Simulation summary

- rhombohedral BP (boron phosphide) (space group R-3m): PBEsol bulk modulus 163 GPa; vs measured: BP (F-43m): bulk modulus 172 GPa
- SnSTe, freestanding sheet, +0.5% biaxial strain in its plane: LDA (remark: doubtful) density of states within about 0.2 eV of the Fermi level 0.261 states/eV per atom
- tetragonal CsPbCl3 (cesium lead trichloride) (space group I4/mcm): HSE06 theoretical band gap 3.15 eV
- monoclinic SnHgSe2 (space group Cm), +1% biaxial strain in the (001) plane: PBE+D3(BJ) volume 26.2 Å³/atom
- trigonal InAl2P3 (space group P3m1): GFN1-xTB (tight binding) volume 23.1 Å³/atom
- CuAu-ordered InGaP2: HSE06@PBE theoretical smallest direct gap 1.752 eV; vs measured: Ga0.5In0.5P (alloy, F-43m): band gap 1.9 eV (298 K, direct, disordered, lattice-matched to GaAs, spectroscopic ellipsometry)
- orthorhombic Ti2N2O (space group Cmc21), -1.5% uniaxial strain along [100]: PBE energy relative to the unstrained cell 1.299 meV/atom, uniaxial stress, positive in tension -1.535 GPa
- simple cubic antimony, at 3 GPa: PBE theoretical band gap 0.00 eV; vs measured: Sb (amorphous) at ambient pressure: band gap 0.1 eV
- α-germanium(IV) nitride, +1% biaxial strain in the (0001) plane: LDA strain normal to the (0001) plane -0.653 %
- hexagonal LaMn2Co3 (space group P6/mmm): PBEsol energy of formation 0.05 eV/atom
- FeNiB8 (space group C2/m): PET-OMat-S (machine-learned potential) energy of formation 0.05 eV/atom
- hexagonal WAs (space group P63mc): PBEsol energy of formation 0.41 eV/atom